First-principles data

Crystal; Space group; experimental value; Functional; Remark; Theoretical smallest direct gap [eV]
Br3Cd3Sb; Pm, #6; -; r²SCAN+D3(BJ); -; 1.087
Cd3MgSe4; R3m; -; BEEF-vdW; -; 0.837
Cu2O2Sr; I41/amd, #141; band gap 3.3 eV; evGW0@r²SCAN; -; 2.712
CuS2Tl; P-4m2, #115; -; r²SCANh; doubtful: the k-points may have missed a band edge, or a crossing of bands; 0.273